Calculated properties

CaAl2P2 [P63/mmc, hexagonal]
functional: r2SCAN+rVV10
bulk modulus: 75 GPa

Zn8Ge3SiO16 [P-4m2, tetragonal]
functional: DFT (r2SCAN)
bulk modulus: 198 GPa

AgBiO2 [C2/c]
functional: DFT (r2SCAN)
bulk modulus: 26 GPa

copper(I) perrhenate [Fd-3m, cubic]
functional: DFT (r2SCAN)
bulk modulus: 90 GPa
experiment: CuReO4 (I41cd): bulk modulus = 26 GPa (295 K, synchrotron X-ray diffraction in a diamond anvil cell with helium)

Y6N5 [C2/m]
functional: DFT (r2SCAN)
bulk modulus: 138 GPa

Mn2InSbO6 [P-1, triclinic]
functional: r2SCAN+U
bulk modulus: 122 GPa

Ti2GaAl4Ge [C2/m]
functional: DFT (PBEsol)
bulk modulus: 115 GPa

Li4Ca3Si2N6 [C2/m]
functional: DFT (r2SCAN)
bulk modulus: 101 GPa

Li13GaNb14O28 [P-3, trigonal]
functional: DFT (r2SCAN)
bulk modulus: 160 GPa

B1 barium oxide
functional: r2SCAN+rVV10
bulk modulus: 79 GPa
experiment: bulk modulus = 66.2 GPa (halite, 298 K, isothermal, K' fixed at 5.7)

pyrite-type CdSe2 [Pa-3, cubic]
functional: r2SCAN+rVV10
bulk modulus: 60 GPa

PbMg11Te12 [P3m1, trigonal]
functional: DFT (r2SCAN)
bulk modulus: 36 GPa

CaCoP [Pnma, orthorhombic]
functional: DFT (r2SCAN)
bulk modulus: 58 GPa

Sc3B5O12 [Pmna]
functional: DFT (r2SCAN)
bulk modulus: 214 GPa

Mg2MoO5 [C2/m, monoclinic]
functional: DFT (r2SCAN)
bulk modulus: 54 GPa

CsGaPo2 [C2/c]
functional: DFT (r2SCAN)
bulk modulus: 16 GPa